First-principles data

Calculations on the Mo-Pt-Zn compound MoPt2Zn in P4/mmm, tetragonal with HSE12+SOC yield a calculated band gap Eg of 0.00 eV. With DFT-HSE06, we obtain for the cesium sodium titanium telluride Cs2Na2TiTe4 in C222, orthorhombic a calculated band gap Eg of 2.25 eV. Experiment gives ZnTe (zincblende, F-43m) a band gap of 2.3 eV. Calculations on zinc telluride in P6422, hexagonal with LAK yield a calculated direct gap Eg,dir of 0.963 eV. Calculations on Gd2Ni2Sn in Immm with SevenNet-l3i5 (machine-learned potential) yield a volume per atom of 20.4 A^3/atom. With DFT (LDA), we obtain for Mg2SiTe4 in I-42m, tetragonal a volume per atom of 32.5 A^3/atom. With DFT-HSE06, we obtain for Zn3Mg2S4Se in I-4m2, tetragonal a volume per atom of 21.7 A^3/atom. Calculations on the Ti-Ru compound Ti3Ru in Immm, orthorhombic with MACE-MPA-0 (machine-learned potential) yield a frequency of the lowest Γ-point optical mode (negative values denote imaginary frequencies) of 150.8 cm^-1. With r2SCAN+SOC, we obtain for the V-In compound V2In3 in C2/m, monoclinic a D(E) averaged from about 0.2 eV below to about 0.2 eV above EF of 0.516 states/eV per atom. Calculations on the Nb-Ir-Ag-Al compound NbIrAgAl in F-43m, cubic with DFT-r2SCAN yield a ρ_calc of 10.96 g/cc, an average nearest-neighbour interatomic distance of 2.744 angstrom, an a-axis length of 6.337 angstrom and an Ag-site bond length averaged over the 8 nearest neighbours of 2.744 angstrom. Calculations on the Mg-Sc-Pb compound Mg2ScPb in P4/mmm, tetragonal with DFT (LDA) (remark: without LO-TO splitting) yield a highest optical phonon frequency at Γ of 266 cm^-1. With SevenNet-0 (machine-learned potential), we obtain for Fe4ZrSi3 in P4/mmm an E_form of -0.47 eV per atom. With r2SCAN+SOC, we obtain for CuTlTe2 in I-42d a volume per atom of 31.3 A^3/atom. Calculations on Na2CsNbO4 in I-42m (-1% biaxial strain in the (001) plane) with HISS yield a calculated band gap Eg of 6.28 eV. With SG4, we obtain for the magnesium titanium tin oxide Mg2TiSnO6 in R3, rhombohedral an effective mass of electrons of 0.88 mₑ. With DFT-PBEsol, we obtain for the Ag-Pt-Zn compound AgPt2Zn in I-4m2, tetragonal a bulk modulus K of 194 GPa. With DFT (LDA), we obtain for the manganese platinum oxide MnPtO4 in I41md, tetragonal (remark: not the ground state; doubtful: it includes the strain energy of another functional's geometry) an E_form of -1.41 eV per atom. Calculations on Ca4N2HCl in R-3m, rhombohedral with DFT-r2SCAN yield a frequency of the lowest Γ-point optical mode (negative values denote imaginary frequencies) of 68.23 cm^-1, an average ε∞ of 4.529, a long-wavelength index of refraction (isotropic average) of 2.128 and a refractive index difference ne − no of -0.060. With revTPSS, we obtain for the lanthanum zinc silicide LaZnSi in P-6m2, hexagonal a volume per atom of 21.8 A^3/atom. With WC, we obtain for IrPS in P213, cubic (remark: doubtful: it includes the strain energy of another functional's geometry) an E_form of -0.84 eV per atom. With DFT-PBEsol, we obtain for Hf2NbN2 in R-3m a phonon resistivity ρph perpendicular to c at T = 300 K of 60.41 μΩ-cm, a 300 K lattice-scattering resistivity along c of 22.12 μΩ-cm, an electron-phonon coupling strength λ of 0.813 and an electronic mean free path at T = 300 K of 3.324 nm. With PET-MAD-S 1.6 (machine-learned potential), we obtain for the strontium thorium bromide SrThBr6 in R-3, rhombohedral (on the lattice of SrThCl6) (remark: without LO-TO splitting) a highest optical phonon frequency at Γ of 199 cm^-1. With DFT-PBEsol, we obtain for the yttrium zinc carbide Y2ZnC in P63/mmc, hexagonal a D(E) averaged from about 0.2 eV below to about 0.2 eV above EF of 0.982 states/eV per atom, a Voigt–Reuss–Hill shear modulus of 16.35 GPa, an E_VRH of 45.45 GPa, an elastic modulus C11 of 119.7 GPa, an elastic modulus C12 of 48.31 GPa and an elastic modulus C13 of 57.17 GPa. With DFT-r2SCAN, we obtain for the Ru-Al compound Ru3Al5 in Amm2, orthorhombic (on the lattice of Ag3Al5) an average nearest-neighbour interatomic distance of 2.611 angstrom and a Ru-site bond length averaged over the 12 nearest neighbours of 2.830 angstrom. Calculations on the scandium aluminum nitride Sc5Al2N7 in R-3m, rhombohedral (+1% biaxial strain in the (0001) plane) with DFT-PBEsol yield a frequency of the lowest Γ-point optical mode (negative values denote imaginary frequencies) of 90.71 cm^-1, a mean phonon thermal conductivity κph at a temperature of 300 K of 17.24 W/mK, a 300 K lattice thermal conductivity (LTC) transverse to the c axis of 17.31 W/mK, a phonon thermal conductivity along the c-axis at 300 K of 17.08 W/mK and a Tr(κL)/3 at 300 K with zero isotopic mass variance of 17.24 W/mK. With DFT-r2SCAN, we obtain for the Pd-Ag-Sn compound Pd2AgSn2 in P-3m1, trigonal a frequency of the lowest Γ-point optical mode (negative values denote imaginary frequencies) of 79.19 cm^-1. Calculations on Sr4SbBr5 in C2/m, monoclinic with DFT-PBEsol yield a mh* (harmonic average over directions) of 0.524 mₑ, a Voigt–Reuss–Hill shear modulus of 8.65 GPa, an E_VRH of 21.56 GPa, a Poisson's ratio from the Hill-averaged bulk and shear moduli of 0.246, a polycrystalline P-wave velocity of 2.567 km s⁻¹ and a polycrystalline transverse sound velocity of 1.490 km s⁻¹. Calculations on the Sr-Ca-Pd-Ga compound SrCaPd2Ga2 in P-3m1, trigonal with MACE-MPA-0 (machine-learned potential) yield a Voigt–Reuss–Hill shear modulus of 19.21 GPa, an E_VRH of 50.76 GPa, an elastic modulus C11 of 96.57 GPa, an elastic modulus C12 of 56.44 GPa, an elastic modulus C13 of 35.57 GPa and an elastic modulus C33 of 40.83 GPa. Calculations on Ga5P3Sb2 in I-4m2, tetragonal with DFT-HSE06 yield a calculated direct gap Eg,dir of 1.042 eV. Calculations on Hg2AsI2 in P-1, triclinic (at 8 GPa) with HSE06+D3(BJ) yield a calculated direct gap Eg,dir of 1.861 eV. In the lab, unstrained LiZnPO4 (Cc) shows a volume of 11.97 Å³/atom (diffraction). With optB88-vdW+U, we obtain for lithium zinc phosphate in I-4, tetragonal (-1% uniaxial strain along [100]) a volume per atom of 11.6 A^3/atom. Calculations on HgCu2SiS4 in Pc, monoclinic with PET-OMat-S (machine-learned potential) (remark: without LO-TO splitting) yield a highest optical phonon frequency at Γ of 491 cm^-1. With PET-OMAD-S (machine-learned potential), we obtain for Ga3Sb2As in P-1 a volume per atom of 26.8 A^3/atom.